DFT results

Crystal & Space group & Case & Theory & Remark & Result & measured \\
\hline
monoclinic Zn$_{2}$Sn$_{2}$P$_{3}$Sb & C2, no. 5 & - & DFT (PBEsol) & - & calculated largest eigenvalue gap in the neighborhood of the Fermi level 0.273 eV; calculated gap between the highest occupied and lowest unoccupied levels 0.273 eV & - \\
monoclinic Pd$_{5}$Ag & C2/m, no. 12 & - & MACE-MPA-0 (machine-learned potential) & - & volume 16 Å3/atom & - \\
Ba$_{5}$ZnIn$_{2}$ & - & (010)-oriented slab, thickness t ≈ 7 Å (ordered-cell indices), La substitution at the outermost Ba sites & MS0 & - & mean density of states in a window of roughly ±0.2 eV centred on E$_{F}$ 1.137 states/eV per atom & - \\
Al6P5As & C2 & - & HSE06 hybrid DFT & - & G$_{H}$ 49.89 GPa; Young's modulus E in the Hill approximation 125.9 GPa; Poisson's ratio (Voigt–Reuss–Hill average) 0.262; empirically predicted hardness H$_{V}$ 7.533 GPa; longitudinal acoustic velocity (polycrystalline average) 7.723 km/s; aggregate shear-wave velocity V$_{S}$ 4.386 km/s & - \\
triclinic Be$_{2}$H$_{3}$BO$_{5}$ & P1, no. 1 & - & DFT-LDA & - & calculated energy band gap 5.5 eV & - \\
tetragonal CaAg$_{2}$GaS$_{4}$ & I-42m, no. 121 & (100) surface plane, film 6.8 angstroms in thickness & DFT (PBEsol) & - & calculated energy band gap 0.0 eV & - \\
cotunnite HfO$_{2}$ & Pnma, no. 62 & - & MACE-MPA-0 (machine-learned potential) & - & volume 10 Å3/atom & HfO2 (P21/c): volume 11.53 Å³/atom (diffraction) \\
Mo5RuIrAl intermetallic & Pmm2 & point defect Ir_Ru⁰, 32-site supercell, all Δμ = 0 relative to the elemental phases & r²SCAN+SOC & doubtful: it includes the strain energy of another functional's geometry & formation energy E$_{f}$ -0.1 eV & - \\
rhombohedral Zn$_{13}$Al$_{2}$ & R-3m, no. 166 & neutral missing Zn atom (9-fold site), 30-atom simulation cell, Zn-rich chemical potentials & HSE06 hybrid DFT & doubtful: it includes the strain energy of another functional's geometry & formation energy E$_{f}$ 0.4 eV & - \\
orthorhombic VSnS$_{4}$ & Imma, no. 74 & (110) surface plane, film 9.8 angstroms in thickness & r2SCAN meta-GGA & doubtful & magnetic moment per atom 0.1 μB/atom & - \\
RbScCr2O8 & C2/m & neutral Li interstitial, 36-atom cell, from the pure elements & HSE06 hybrid DFT & - & formation energy E$_{f}$ -2.5 eV & - \\
tetragonal IrCoGe$_{4}$ & P4/mmm, no. 123 & substitutional In on the Ir site, substituted fraction x = 1/4 & HSE06 hybrid DFT & - & ΔE$_{sub}$ 2.4 eV & - \\
KNbO3 & Amm2 & C substituting for O (6-fold site), 1 in 18 & r2SCAN meta-GGA & - & net spin magnetization integrated over the cell 2 μ_B & - \\
tetragonal Fe$_{2}$PtPdSi$_{2}$ & P4mm, no. 99 & substitutional Os on the Fe site, substituted fraction x = 1/8 & r2SCAN meta-GGA & - & mean density of states in a window of roughly ±0.4 eV centred on E$_{F}$ 0.466 states/eV per atom; spin polarization P close to the Fermi level -59.17 %; net spin magnetization integrated over the cell 15.66 μ_B; largest on-site spin moment 2.502 μ_B & - \\
hexagonal Bi$_{2}$Ge$_{3}$O$_{9}$ & P6$_{3}$/m, no. 176 & substitutional C on the Ge site, substituted fraction x = 1/6 & DFT-LDA & doubtful: it includes the strain energy of another functional's geometry & ΔE$_{sub}$ 1.8 eV & - \\
tetragonal Ni$_{3}$AuZn$_{2}$ & P4/mmm, no. 123 & (110) surface plane, film 4.0 angstroms in thickness & DFT (PBEsol) & - & mean density of states in a window of roughly ±0.2 eV centred on E$_{F}$ 0.648 states/eV per atom & - \\
tetragonal TiAl$_{2}$ & I4/mmm, no. 139 & substitutional Pb on the Al site, substituted fraction x = 1/18 & PET-MAD-S 1.6 (machine-learned potential) & doubtful: it relaxed to a cell whose proportions differ from the given one's by over 8% & ΔE$_{sub}$ 1.7 eV & - \\
tetragonal MgSc$_{2}$Pd$_{3}$ & P4/mmm, no. 123 & - & r2SCAN meta-GGA & - & mean density of states in a window of roughly ±0.4 eV centred on E$_{F}$ 0.526 states/eV per atom & - \\
tetragonal Fe$_{8}$Co$_{2}$Ni$_{5}$Pt & I-42m, no. 121 & intermediate pair configuration & EAM (force field) & doubtful: it relaxed to a cell whose proportions differ from the given one's by over 8% & pair interaction energy (negative = attractive) -0.023 eV & - \\
rhombohedral UB$_{2}$C & R-3m, no. 166 & substitutional N on the C site, substituted fraction x = 1/6 & BEEF-vdW & - & mean density of states in a window of roughly ±0.4 eV centred on E$_{F}$ 0.864 states/eV per atom; spin polarization P close to the Fermi level 38.10 %; net spin magnetization integrated over the cell 10.63 μ_B; largest on-site spin moment 1.905 μ_B & - \\
hexagonal Ti$_{2}$PSb & P6$_{3}$/mmc, no. 194 & substitutional Cd on the Sb site, 12.5% Cd-doped & HSE06 hybrid DFT & - & mean density of states in a window of roughly ±0.4 eV centred on E$_{F}$ 0.384 states/eV per atom & - \\
cubic CaSnF$_{6}$ & Fm-3m, no. 225 & (001) surface plane, film 8.4 angstroms in thickness & DFT-LDA & - & conduction band minimum below the vacuum level 4.6 eV & - \\
orthorhombic IrBiS & Pca2$_{1}$, no. 29 & (100) surface plane, film 6.1 angstroms in thickness & DFT (PBEsol) & doubtful: the gap is so narrow that the bands may be crossed or inverted & calculated E$_{g}$^dir 0.277 eV & - \\
tetragonal BaO$_{2}$ & - & substitutional Ti on the Ba site, substituted fraction x = 1/8 & DFT (PBEsol) & - & ⟨d$_{NN}$⟩ (dopant site, 10-fold coordination) 2.447 angstrom; relative change in volume per atom -0.927 % & - \\